We ran B3LYP on LiAgS2 (space group Pnnm) and found that its computed smallest valence-to-conduction band gap at the same k-point is 1.975 eV.
We ran WC on a sheet of tin(II) oxide (in-plane uniaxial ε = +2%, ⊥ shortest lattice translation) and found that its ionization energy is 5.5 eV.
When Zr4Ti2NbMoSi8 (space group Cm) is calculated with rSCAN, the D(E) averaged from about 0.4 eV below to about 0.4 eV above E_F is 0.452 states/eV per atom.
When Cd2Hg2S3Te (space group P3m1) is calculated with PBEsol, the ρ_calc is 6.476 g/cm3, the average nearest-neighbour interatomic distance is 2.564 angstrom, the unit cell dimension a is 4.253 angstrom, the c lattice constant is 13.91 angstrom and the Hg-site bond length averaged over the 4 nearest neighbours is 2.606 angstrom.
We ran PET-MAD-S 1.6+D3(BJ) (machine-learned potential) on scandium orthoaluminate (space group R-3) (pressure: 4.5 GPa) and found that its cell volume per atom is 10 A^3/atom. Measurements on ScAlO3 (Pnma) at ambient pressure find a volume of 9.30 Å³/atom (293 K, diffraction).
We ran PBE+D3(BJ) on NbWMo2S8 (space group P-6m2) (at 0.5 GPa) and found that its relative volume change is -0.951 %.
We ran GFN1-xTB (tight binding) on TiSi6C7 (space group R3m) (under uniaxial strain of -0.75% in the [0001] direction) and found that its cell volume per atom is 11 A^3/atom.
When rock salt tin monocarbide is calculated with LDA, the C44 is 128.1 GPa, the Voigt-Reuss-Hill Poisson ratio ν_VRH is 0.218, the longitudinal sound velocity v_l (polycrystalline) is 5.948 km/s, the transverse elastic wave velocity in the polycrystal is 3.570 km/s and the θ_D from the mean sound velocity is 500.6 K.
We ran PBEsol on TiPdSi2 (space group P21/m) (+2.4% biaxial (100) strain at constant perpendicular cell length) and found that its average nearest-neighbour interatomic distance is 2.448 angstrom, its minimum first-shell coordination distance d_min of Pd is 2.426 angstrom and its longest Pd bond length in the first coordination shell is 2.759 angstrom.
When CoNiAl3 (space group R3m) (biaxially strained by -3% in the (0001) plane) is calculated with EAM (force field), the cell volume per atom is 13 A^3/atom.
When ScPb2PS6 (space group Fm-3m) (at 2 GPa) is calculated with LAK, the D(E) averaged from about 0.2 eV below to about 0.2 eV above E_F is 0.321 states/eV per atom.
When 3R-MoSSe (space group R3m) is calculated with rVV10, the computed energy band gap is 0.6 eV. When MoSSe (P3m1) is measured, the optical gap is 1.68 eV (film, 1 layer, photoluminescence).
When WAl5 (space group P6322) (under uniaxial strain of -0.8% in the [0001] direction) is calculated with EAM (force field), the energy relative to the unstrained structure is 0.307 meV atom⁻¹ and the σ_uniaxial (tensile > 0) is -0.737 GPa.
We ran PBE+D3 on disilicon dinitride oxide (space group Cmc21) (biaxially strained by +1% in the (100) plane) and found that its average electron effective mass is 0.46 m₀.
We ran LDA on Cu2GaAlTe4 (space group I-4) and found that its m_h* (harmonic average over directions) is 0.121 m₀.
When CdMnTe2 (space group P3m1) is calculated with PBE (remark: not the ground state), the average electron effective mass is 1.18 m₀.
When GaZn (space group P4/mmm) (at the lattice parameters of AgZn) is calculated with PET-MAD-S 1.6 (machine-learned potential) (remark: without LO-TO splitting), the ω_max(Γ) is 144 cm-1.
We ran PBE0@PBE on Mg2SiGeO6 (space group R3) (biaxially strained by +0.5% in the (0001) plane) and found that its computed smallest valence-to-conduction band gap at the same k-point is 7.561 eV.
We ran r2SCAN on AgIn (space group P4/mmm) (biaxially strained by +1% in the (110) plane) and found that its ε_⊥ (normal to the (110) plane) is -1.003 %.
When Ga2SbBr (space group R-3m) (at the lattice parameters of Ga2SbCl) is calculated with PBE, the computed energy band gap is 0.0 eV.
We ran PBE on NbWSi4 (space group Amm2) (+1.5% biaxial strain in the (010) plane) and found that its cell volume per atom is 15 A^3/atom.
When Zn2GeHfO6 (space group R3) is calculated with PBEsol, the ρ_calc is 7.457 g/cm3, the average nearest-neighbour interatomic distance is 1.951 angstrom, the unit cell dimension a is 5.169 angstrom, the c lattice constant is 13.80 angstrom and the Hf-site bond length averaged over the 6 nearest neighbours is 2.079 angstrom.
When Ba2LaAg3O7 (space group Pmmm) is calculated with PBE, the formation energy per atom is -1.5 eV atom⁻¹.
We ran PBEsol on Mg3Zn2CdSe6 (space group P31m) and found that its ρ_calc is 4.339 g/cm3, its average nearest-neighbour interatomic distance is 2.500 angstrom, its unit cell dimension a is 7.186 angstrom, its c lattice constant is 6.761 angstrom and its Se-site bond length averaged over the 4 nearest neighbours is 2.541 angstrom.